DFT results

rock-salt ScN (No. 225), -3% (110) biaxial strain by PET-OMat-S (machine-learned potential) → V/N 11 Å³/atom; vs experiment: unstrained ScN (Fm-3m): volume 10.94 Å³/atom (diffraction)
TiSn2S5Se (No. 156) by rVV10 → V/N 23 Å³/atom
Lu2S2O6ClF (No. 6) by PBEsol → V/N 18 Å³/atom
Mg2Hg2S3Se (R3m), -2% biaxial strain in the (11-20) plane by HSE06 → V/N 25 Å³/atom